crystal & symmetry & system & method & remark & result & expt. \\
\hline
La$_{3}$BiO$_{6}$ & R$\bar{3}$, rhombohedral & Lu substitutional on La, 1 of 12 replaced & DFT (PBEsol) & - & energy of substitution 0.07 eV & - \\
Co4Ni5 & I4/mmm & (001) surface, 3.5 Å film & r2SCAN meta-GGA & - & average nearest-neighbour interatomic distance 2.381 Å; height difference between the highest and lowest nuclei in the film 1.668 Å; closest atom–atom distance 2.381 Å & - \\
IrCo$_{3}$Si$_{2}$ & Pmc2$_{1}$, orthorhombic & neutral Si vacancy (10-fold site), 24-atom simulation cell, with respect to the elemental phases & r2SCAN meta-GGA & - & formation enthalpy 2.63 eV & - \\
RuO2 & Pa-3 & N substituting for O, 1 in 32 & MACE-MPA-0 (machine-learned potential) & - & energy of substitution 2.79 eV & - \\
Au4Cu5Zn & C2/m & (110) surface, 11.2 Å film & HSE06 hybrid DFT & - & theoretical E$_{gap}$ 0.00 eV & - \\
CrF$_{5}$ & Pbcm, orthorhombic & - & rVV10 & - & enthalpy of formation -2.34 eV/atom & formation enthalpy -1244 kJ/mol (give or take 0.021, at 298 K, from gas-phase and heterogeneous equilibria) \\
InGa$_{3}$Al$_{4}$As$_{8}$ & Pm, monoclinic & neutral In vacancy, cell size N$_{atoms}$ = 64 & HSE06 hybrid DFT & - & theoretical widest band gap in the vicinity of the Fermi level 1.029 eV; theoretical gap between the highest occupied and lowest unoccupied levels 0.000 eV & - \\
Zn$_{5}$S$_{4}$Te(100) surface & I$\bar{4}$, tetragonal & d$_{slab}$ = 4.3 Å & HSE06 hybrid DFT & - & specific surface energy 0.68 J/m² & - \\
Li$_{2}$O(001) surface & P4$_{2}$/mnm, tetragonal & d$_{slab}$ = 9.2 Å & HSE06 hybrid DFT & - & CBM depth below vacuum 1.37 eV & - \\
rhombohedral As$_{2}$Te$_{3}$ & - & Pt substitutional on Te (3-fold site), 1 of 21 replaced & M06 & - & theoretical widest band gap in the vicinity of the Fermi level 1.082 eV; theoretical gap between the highest occupied and lowest unoccupied levels 1.082 eV & undoped As2Te3 (amorphous): optical gap 0.82 eV (298 K, Tauc extrapolation, optical absorption) \\
Hf$_{2}$Nb$_{2}$TiC$_{5}$ & R3m, rhombohedral & Ta substitutional on Ti, 1 of 4 replaced & r2SCAN+rVV10 & - & energy of substitution 0.23 eV & - \\
SrAl$_{2}$S$_{4}$ & Cccm, orthorhombic & neutral S vacancy (site 2 of 2), cell size N$_{atoms}$ = 28 & r2SCAN meta-GGA & - & average nearest-neighbor outward relaxation at the defect site -0.120 Å; largest host-atom relaxation distance 0.168 Å & - \\
Zn6S5Se & C2 & (100) surface, 17.2 Å film & Stillinger-Weber (force field) & - & specific surface energy 1.16 J/m² & - \\
Co$_{7}$Ga & Fm$\bar{3}$m, cubic & neutral Co vacancy (next to 12 Co), supercell of 32 atoms, under gallium-rich conditions & PET-OMat-S (machine-learned potential) & - & formation enthalpy 1.92 eV & - \\
chalcopyrite ZnSnAs$_{2}$ & I$\bar{4}$2d, tetragonal & Si substitutional on Zn, 1 of 10 replaced & r2SCAN+rVV10 & doubtful: it includes the strain energy of another functional's geometry & energy of substitution 1.94 eV & - \\
TiCo$_{2}$NiSi$_{2}$ & P2$_{1}$/m, monoclinic & neutral Ni vacancy, 24-atom simulation cell, with respect to the elemental phases & DFT (PBEsol) & - & formation enthalpy 1.73 eV & - \\
Sc$_{2}$In$_{2}$GaN$_{5}$(100) surface & C2/m, monoclinic & d$_{slab}$ = 9.2 Å & r2SCAN meta-GGA & - & theoretical E$_{gap}$ 0.00 eV & - \\
Ca$_{2}$SnO$_{4}$(100) surface & Pbam, orthorhombic & d$_{slab}$ = 5.7 Å & DFT (PBEsol) & - & E$_{vac}$ − E$_{VBM}$ 5.31 eV & - \\
Ru$_{3}$NiAl$_{4}$ & I4/mmm, tetragonal & neutral Ru antisite on the Ni site, cell size N$_{atoms}$ = 32 & r2SCAN meta-GGA & - & average nearest-neighbor outward relaxation at the defect site -0.013 Å; largest host-atom relaxation distance 0.043 Å & - \\
RhPdZnGa & P4mm & neutral Rh-on-Pd antisite, 32-atom cell, from the pure elements & PET-MAD-S 1.6 (machine-learned potential) & - & formation enthalpy -0.14 eV & - \\
BaPdCuGa & R3m & (11-20) surface, 4.4 Å film & DFT (PBEsol) & - & electronic density of states near the Fermi level (within about 0.2 eV) 0.326 states/eV per atom & - \\
Ca8N4Se & I-4m2 & neutral Se interstitial, 26-atom cell, from the pure elements & HSE06 hybrid DFT & doubtful: it includes the strain energy of another functional's geometry & formation enthalpy -3.29 eV & - \\
Zr2MnRh & - & (110) film, about 11 Å thick, with Ni for the outermost Mn & optB88-vdW & - & theoretical E$_{gap}$ 0.00 eV & - \\
Y2Fe2CSn2 & C2/m & Ru substituting for Fe, 1 in 8 & HSE12s & - & electronic density of states near the Fermi level (within about 0.4 eV) 0.393 states/eV per atom & - \\
YPt$_{2}$B$_{2}$C & I4/mmm, tetragonal & N substitutional on C, 11.1% N doping & DFT (PBEsol) & - & electronic density of states near the Fermi level (within about 0.4 eV) 0.316 states/eV per atom & - \\
CdHg$_{2}$Zn$_{2}$Se$_{5}$(100) surface & Imm2, orthorhombic & d$_{slab}$ = 8.3 Å & HSE06 hybrid DFT & - & theoretical E$_{gap}$ 1.66 eV & - \\
TiNbVIr & F-43m & (110) surface, 10.9 Å film & SOGGA & - & work function φ 4.43 eV & - \\
Mo3IrPt2 & P2/m & - & BEEF-vdW & doubtful: it includes the strain energy of another functional's geometry & enthalpy of formation -0.31 eV/atom & - \\
AuAg$_{2}$ & Immm, orthorhombic & - & r2SCAN-L & - & electronic density of states near the Fermi level (within about 0.4 eV) 0.276 states/eV per atom & - \\
MgGa$_{12}$ & Im$\bar{3}$, cubic & - & r2SCAN meta-GGA & - & electronic density of states near the Fermi level (within about 0.4 eV) 0.351 states/eV per atom & - \\
SrTe$_{3}$ & P$\bar{4}$2$_{1}$m, tetragonal & - & DFT (PBEsol) & - & volume 31.2 Å3/atom & - \\
Mg$_{2}$In$_{5}$Bi & Pbam, orthorhombic & - & r2SCAN meta-GGA & without LO-TO splitting & maximum zone-center phonon frequency (no LO-TO splitting) 166 1/cm & - \\